DFT results

Experimentally, BN (hexagonal (layered), P63/mmc) has a smallest direct gap of 6.42 eV (film, 300 K, photocurrent excitation spectroscopy). Within GW (G₀W₀@PBE), h-BN (P6₃/mmc, #194) (under uniaxial strain of +0.8% in the [112̄0] direction) is found to have a calculated minimum direct band gap of 5.077 eV.
Within PET-MAD-S 1.6 (machine-learned potential), hcp Ir (P63/mmc) (+2% biaxial strain in the (0001) plane) is found to have an E(ε) − E(0) of 17.63 meV per atom and an average in-plane normal stress (+ tensile, − compressive) of 9.602 GPa.
CrFe2 (Fmmm) was studied in MEAM (force field), where its bulk modulus B equals 185 GPa.
When unstrained Ca6SiGeO2 (alloy, Pnma) is measured, the band gap is 0.84 eV (diffuse reflectance). Within HSE06@PBE, Ca₆SiGeO₂ (Imm2, #44) (under uniaxial strain of +2.4% in the [100] direction) is found to have a calculated minimum direct band gap of 0.733 eV.
Within rigid-ion Morse (force field), NiO (R3̄m, #166) (biaxially strained by +1.5% in the (0001) plane) is found to have an E(ε) − E(0) of 4.818 meV per atom and an average in-plane normal stress (+ tensile, − compressive) of 5.463 GPa.
Within r2SCAN, TiC (P6₃mc, #186) is found to have an effective mass of electrons of 0.82 m_0.
Ga₂AlAs₃ (Imm2, #44) (biaxially strained by +1.6% in the (001) plane) was studied in HSEsol, where its calculated minimum direct band gap equals 1.414 eV.
TaNbN (Cm, #8) (biaxially strained by +4.5% in the (001) plane, cell otherwise fixed) was studied in LAK, where its DOS within ~0.2 eV of EF equals 0.347 states/eV per atom.
Experiment gives unstrained LaAlO3 (Pm-3m) a volume of 11.11 Å³/atom (diffraction). Within PBE+D3(BJ), cubic LaAlO₃ (under uniaxial strain of +3% in the [110] direction) is found to have a volume per atom of 11.1 Å^3/atom.
Within PBEsol, SnSi2 (P-3m1) is found to have a lattice parameter a of 4.010 Å, a lattice parameter c of 10.31 Å, a volumetric mass density of 4.043 g/cm^3, an average nearest-neighbor distance ⟨dNN⟩ of 2.452 Å and a minimum nearest-neighbour distance for Sn of 2.585 Å.
CuInSTe (I212121) (+2.4% shear strain between [100] and [010]) was studied in PBE, where its calculated Eg equals 0.00 eV.
In experiments on unstrained ZnSe0.5Te0.5 (alloy, F-43m), the band gap is 2.3 eV. Within PBE, Zn₂SeTe (R3m, #160) (biaxially strained by -3% in the (0001) plane, cell otherwise fixed) is found to have a calculated minimum direct band gap of 0.531 eV.
Experiment gives SiO2 (P41212) at ambient pressure a volume of 14.11 Å³/atom (10 K, diffraction). Within PBE, SiO₂ (P4₁2₁2, #92) (external pressure of 4 GPa) is found to have a volume per atom of 12.5 Å^3/atom.
FeCo₂ (C2/m, #12) was studied in PBEsol, where its net magnetization equals 1.88 μB/atom.
Within HSE06@PBE, Mg₂TlAlCl₈ (Cmmm, #65) is found to have a calculated minimum direct band gap of 4.916 eV.
Within LDA, AlB₃N₂P₂ (P3m1, #156) is found to have a volume per atom of 11.3 Å^3/atom.
AgInSeS (I212121) was studied in PBEsol (remark: doubtful: the gap is so narrow that the bands may be crossed or inverted), where its calculated minimum direct band gap equals 0.076 eV.
CdHgZn₂S₄ (P1, #1) (58% unlike-species pairs, P1 ordering) was studied in GLLB-SC, where its calculated Eg equals 2.09 eV.
Within LDA, BaNi₂As₂ (C2/m, #12) (biaxially strained by +2% in the (001) plane, cell otherwise fixed) is found to have a DOS within ~0.2 eV of EF of 0.761 states/eV per atom.
LaY₄N₅ (R3̄m, #166) was studied in r2SCAN, where its bulk modulus B equals 160 GPa.
Within PET-OMAD-S (machine-learned potential), NbRu₂Al (P4/mmm, #123) ([110], [001] shear strain component = +6.75%) is found to have a lowest zone-centre optic mode frequency (negative when imaginary) of 161.2 1/cm.
RuNbO₄ (Cmmm, #65) was studied in r²SCAN+rVV10, where its DOS within ~0.2 eV of EF equals 0.376 states/eV per atom, its electron spin polarization in an energy window around EF equals -68.70 % and its largest on-site spin moment equals 1.020 Bohr magnetons.
LaTaO4 (I-4m2) was studied in PBE, where its volumetric mass density equals 6.454 g/cm^3, its average nearest-neighbor distance ⟨dNN⟩ equals 2.052 Å, its lattice parameter a equals 4.051 Å, its lattice parameter c equals 12.04 Å and its average of the 4 shortest interatomic distances from the La site equals 2.268 Å.
Within PBEsol, Nd₂V₂O₇ (Fd3̄m, #227) (biaxially strained by -3% in the (001) plane) is found to have a net magnetization of 0.73 μB/atom.
As measured, unstrained CuCl (F-43m) has a band gap of 3.4 eV. beta-CuCl (biaxially strained by +1% in the (0001) plane) was studied in GW (G₀W₀@LDA), where its calculated minimum direct band gap equals 1.546 eV.
Within r2SCAN, MgLa₄V₃O₁₂ (P1̄, #2) is found to have a net magnetization of 0.15 μB/atom.
Pb2FeNbO6 (Pmm2) (spins ferromagnetic) was studied in PBE+U, where its net magnetization equals 0.50 μB/atom.
Within PBE, CuAu-ordered InGaP2 (P-4m2) is found to have a lattice parameter a of 4.041 Å, a lattice parameter c of 5.765 Å, a volumetric mass density of 4.347 g/cm^3, an average nearest-neighbor distance ⟨dNN⟩ of 2.449 Å, a smallest first-neighbour distance of gallium of 2.415 Å and a longest center-to-vertex distance in the Ga coordination polyhedron of 2.415 Å.
HfZr₃O₈ (Pm, #6) (biaxially strained by +2.4% in the (001) plane) was studied in PBEsol, where its volume per atom equals 12.0 Å^3/atom.
Within vdW-DF-C09, InBNP (Pmm2, #25) (remark: doubtful: it includes the strain energy of another functional's geometry) is found to have a formation energy from the elements of 0.52 eV/atom.
A two-dimensional crystal of SnGeSe₂ (both in-plane lattice constants changed by +3%) was studied in rev-vdW-DF2, where its electron affinity χ equals 4.08 eV.
In experiments on unstrained Zr3Ag (P4/mmm), the volume is 20.78 Å³/atom (diffraction). Within PBEsol, Zr₃Ag (Pm3̄m, #221) (biaxially strained by -1.5% in the (001) plane) is found to have a volume per atom of 20.3 Å^3/atom.